Th3Au4 (space group R-3) was studied in r2SCAN meta-GGA, where its cell length a equals 13.80 Å, its cell length c equals 6.288 Å, its D_calc equals 14.26 g/cc and its mean nearest-neighbour distance equals 3.019 Å. Cu₅Sn₂Te₇ (space group C2, No. 5) (-3% uniaxial strain along [001]) was studied in DFT (PBEsol), where its cell length a equals 13.56 Å, its lattice parameter b equals 6.106 Å, its cell length c equals 9.236 Å, its D_calc equals 6.340 g/cc, its mean nearest-neighbour distance equals 2.564 Å and its minimum first-shell distance around Cu equals 2.523 Å. Experiment gives Cu5Sn2Te7 (C2) a = 13.544, b = 6.044, c = 9.577 Å (powder X-ray diffraction, on the paper's own axes). Within DFT (PBEsol), Ga₂InN₂Sb (space group Imm2, No. 44) (-1% biaxial strain in the (001) plane) is found to have a cell length a of 3.154 Å, a lattice parameter b of 12.05 Å, a cell length c of 5.303 Å, a D_calc of 6.658 g/cc, a mean nearest-neighbour distance of 2.147 Å and a minimum first-shell distance around Ga of 1.912 Å. Within DFT (PBEsol), Sr₃AsSb (space group Pm3̄m, No. 221) (at 1 GPa) is found to have a cell length a of 5.700 Å, a D_calc of 4.121 g/cc, a mean nearest-neighbour distance of 3.086 Å, a minimum first-shell distance around Sb of 4.030 Å, a maximum distance from Sb to its first-shell neighbors of 4.030 Å and a volumetric strain of -2.915 %. MgZn3O4 (space group Pmm2) (-0.75% biaxial strain in the (001) plane) was studied in DFT (PBE), where its cell length a equals 3.252 Å, its lattice parameter b equals 6.488 Å, its cell length c equals 4.656 Å, its D_calc equals 4.807 g/cc, its mean nearest-neighbour distance equals 1.991 Å and its minimum first-shell distance around O equals 1.976 Å. Within r2SCAN meta-GGA, Ti₂BiNaO₆ (space group Fm3̄m, No. 225) is found to have a cell length a of 7.730 Å, a D_calc of 6.092 g/cc and a mean nearest-neighbour distance of 2.093 Å. Experiment gives Na0.5Bi0.5TiO3 (alloy, rhombohedral perovskite, R3c) a density of 6.01 g/cm³ (ceramic, X-ray density, powder XRD Rietveld). Within DFT (PBE), GaCuFeCr (space group P4mm, No. 99) is found to have a cell length a of 2.922 Å, a cell length c of 6.149 Å, a D_calc of 7.624 g/cc, a mean nearest-neighbour distance of 2.533 Å, a minimum first-shell distance around Ga of 2.513 Å and a maximum distance from Ga to its first-shell neighbors of 2.922 Å. Within DFT (PBEsol), Co₂RuSi₆ (space group P3̄m1, No. 164) (+1.5% uniaxial strain along [0001]) is found to have a cell length a of 3.751 Å, a cell length c of 9.799 Å, a D_calc of 5.387 g/cc, a mean nearest-neighbour distance of 2.295 Å, a minimum first-shell distance around Ru of 2.428 Å and a maximum distance from Ru to its first-shell neighbors of 2.541 Å. Within DFT (PBEsol), CuCoLa₂Sb₄ (space group P4̄m2, No. 115) (+0.75% biaxial strain in the (001) plane) is found to have a cell length a of 4.418 Å, a cell length c of 9.821 Å, a D_calc of 7.688 g/cc, a mean nearest-neighbour distance of 2.877 Å, a minimum first-shell distance around La of 3.233 Å and a maximum distance from La to its first-shell neighbors of 3.685 Å. 2H-NbSe₂ (space group P6₃/mmc, No. 194) was studied in r²SCAN+D3(BJ), where its cell length a equals 3.459 Å, its cell length c equals 12.91 Å, its D_calc equals 6.228 g/cc and its mean nearest-neighbour distance equals 2.598 Å. Measurements on it find a = 3.44 Å (2H (C27)) and a density of 6.3 g/cm³ (2H). Within r2SCAN meta-GGA, ZnMg₂O₃ (space group P6̄m2, No. 187) (+0.5% biaxial strain in the (0001) plane) is found to have a cell length a of 3.493 Å, a cell length c of 12.66 Å, a D_calc of 4.021 g/cc, a mean nearest-neighbour distance of 2.017 Å, a minimum first-shell distance around Mg of 2.017 Å and a maximum distance from Mg to its first-shell neighbors of 2.121 Å. BeVMn (space group Ama2) (+1% biaxial strain in the (001) plane) was studied in DFT (PBEsol), where its cell length a equals 7.348 Å, its lattice parameter b equals 7.758 Å, its cell length c equals 4.441 Å, its D_calc equals 6.029 g/cc, its mean nearest-neighbour distance equals 2.319 Å and its minimum first-shell distance around Mn equals 2.198 Å. Within DFT (PBE), NbAlPb₂O₆ (space group P4/mmm, No. 123) is found to have a cell length a of 3.986 Å, a cell length c of 7.899 Å, a D_calc of 8.338 g/cc and a mean nearest-neighbour distance of 2.108 Å. FeCaF₅ (space group P2₁/c, No. 14) was studied in PBE+U, where its cell length a equals 5.574 Å, its lattice parameter b equals 10.23 Å, its cell length c equals 7.708 Å and its cell angle beta (conventional cell) equals 110.0 deg. In experiments on it, a = 5.492, b = 10.076, c = 7.599 Å (single crystal, single-crystal X-ray diffraction, on the paper's own axes). PbGdMg (space group Pnma, No. 62) was studied in PBE+U, where its cell length a equals 7.690 Å, its lattice parameter b equals 4.612 Å and its cell length c equals 9.200 Å. Within r2SCAN meta-GGA, SnPbTe₂ (space group Pmma, No. 51) (+1% biaxial strain in the (001) plane) is found to have a cell length a of 7.970 Å, a lattice parameter b of 4.527 Å, a cell length c of 7.658 Å, a D_calc of 6.986 g/cc, a mean nearest-neighbour distance of 3.239 Å and a minimum first-shell distance around Sn of 3.213 Å. ZnN₄H₈Br₂ (space group C2/m, No. 12) (+2% biaxial strain in the (001) plane) was studied in r2SCAN meta-GGA, where its cell length a equals 9.494 Å, its lattice parameter b equals 8.423 Å, its cell length c equals 4.161 Å, its D_calc equals 3.012 g/cc, its mean nearest-neighbour distance equals 1.300 Å and its minimum first-shell distance around Br equals 2.521 Å. CrMo₃N₄ (space group P2/m, No. 10) (+1% biaxial strain in the (001) plane) was studied in DFT (PBEsol) (remark: doubtful), where its cell length a equals 4.892 Å, its lattice parameter b equals 2.832 Å, its cell length c equals 5.484 Å, its D_calc equals 8.654 g/cc, its mean nearest-neighbour distance equals 2.104 Å and its minimum first-shell distance around Mo equals 2.113 Å. kagome LuMn6Sn6 (space group P6/mmm) (+1% biaxial strain in the (0001) plane) was studied in DFT (PBE), where its cell length a equals 5.484 Å, its cell length c equals 8.907 Å, its D_calc equals 8.709 g/cc, its mean nearest-neighbour distance equals 2.761 Å, its minimum first-shell distance around Lu equals 2.964 Å and its maximum distance from Lu to its first-shell neighbors equals 3.522 Å. Experiment gives unstrained LuMn6Sn6 (P6/mmm) a = 5.507, c = 8.994 Å. MoWO₆ (space group P4mm, No. 99) was studied in r2SCAN meta-GGA, where its cell length a equals 5.296 Å, its D_calc equals 5.544 g/cc and its maximum distance from Mo to its first-shell neighbors equals 1.893 Å. Nb₃Ta₂CN₄ (space group P3m1, No. 156) was studied in DFT (PBE), where its cell length a equals 2.975 Å, its cell length c equals 14.40 Å, its D_calc equals 10.66 g/cc and its mean nearest-neighbour distance equals 2.227 Å. Within DFT (PBE), MoRe (space group P3m1) (at 16 GPa) is found to have a cell length a of 2.737 Å, a cell length c of 9.065 Å, a D_calc of 15.94 g/cc, a mean nearest-neighbour distance of 2.711 Å and a minimum nearest-neighbour distance for Mo of 2.737 Å. Within DFT (PBE), MoCrN₂ (space group P3m1, No. 156) (-1% uniaxial strain along [1-100]) is found to have a cell length a of 5.579 Å, a cell length c of 5.410 Å, a D_calc of 7.964 g/cc, a mean nearest-neighbour distance of 2.047 Å, a minimum first-shell distance around Mo of 2.043 Å and a maximum distance from Mo to its first-shell neighbors of 2.183 Å. Within DFT (PBE), VMoCo2Si2 (space group P-4m2) (at 3 GPa) is found to have a cell length a of 3.857 Å, a cell length c of 5.461 Å, a D_calc of 6.561 g/cc, a mean nearest-neighbour distance of 2.359 Å, a minimum first-shell distance around V of 2.351 Å and a maximum distance from V to its first-shell neighbors of 2.351 Å. α-quartz SiO2 (space group P3221) (-1.6% biaxial strain in the (0001) plane) was studied in DFT-LDA, where its cell length a equals 4.774 Å, its cell length c equals 5.370 Å, its D_calc equals 2.824 g/cc, its mean nearest-neighbour distance equals 1.602 Å, its minimum first-shell distance around O equals 1.602 Å and its maximum distance from O to its first-shell neighbors equals 1.608 Å. In experiments on unstrained SiO2 (quartz, P3121), a = 4.903, c = 5.393 Å and the density is 2.66 g/cm³ (specific gravity). Within DFT (PBE), Pb6S3SeTe2 (space group C2/m) (+0.8% uniaxial strain along [100]) is found to have a cell length a of 14.72 Å, a lattice parameter b of 4.388 Å, a cell length c of 12.47 Å, a D_calc of 7.645 g/cc, a mean nearest-neighbour distance of 3.057 Å and a minimum first-shell distance around Te of 3.223 Å. Sn₄Cu₃Au (space group Pmma, No. 51) (+1% biaxial strain in the (001) plane) was studied in r2SCAN meta-GGA, where its cell length a equals 5.287 Å, its lattice parameter b equals 4.217 Å, its cell length c equals 14.39 Å, its D_calc equals 8.928 g/cc, its mean nearest-neighbour distance equals 2.671 Å and its minimum first-shell distance around Au equals 2.643 Å. Within DFT (PBEsol), SnHfO₄ (space group Cmmm, No. 65) (-1% biaxial strain in the (001) plane) is found to have a cell length a of 6.718 Å, a lattice parameter b of 6.766 Å, a cell length c of 3.221 Å, a D_calc of 8.193 g/cc, a mean nearest-neighbour distance of 2.061 Å and a minimum first-shell distance around Hf of 2.074 Å. Within r2SCAN meta-GGA, Ti₅NbC₂N₂ (space group C2, No. 5) (+2% biaxial strain in the (001) plane) is found to have a cell length a of 9.288 Å, a lattice parameter b of 5.396 Å, a cell length c of 5.743 Å, a D_calc of 5.279 g/cc, a mean nearest-neighbour distance of 2.119 Å and a minimum first-shell distance around N of 2.107 Å. NiMnP₂O₈ (space group P2₁/m, No. 11) was studied in PBE+U, where its cell length a equals 4.765 Å, its lattice parameter b equals 5.750 Å, its cell length c equals 9.829 Å and its cell angle beta (conventional cell) equals 90.60 deg. InCuOS (space group R3m, No. 160) was studied in DFT (PBEsol), where its cell length a equals 3.509 Å, its cell length c equals 16.45 Å, its D_calc equals 6.430 g/cc and its mean nearest-neighbour distance equals 2.226 Å. Zr2Si (space group I4/mcm) (+4.5% biaxial strain in the (001) plane) was studied in DFT (PBEsol), where its cell length a equals 6.855 Å, its cell length c equals 5.132 Å, its D_calc equals 5.799 g/cc, its mean nearest-neighbour distance equals 2.778 Å, its minimum first-shell distance around Zr equals 2.884 Å and its maximum distance from Zr to its first-shell neighbors equals 3.652 Å. In experiments on unstrained Zr2Si (C16, I4/mcm), the density is 5.96 g/cm³ (calculated from X-ray cell). In experiments on unstrained Zr2Si (CuAl2 type, I4/mcm), a = 6.568 Å.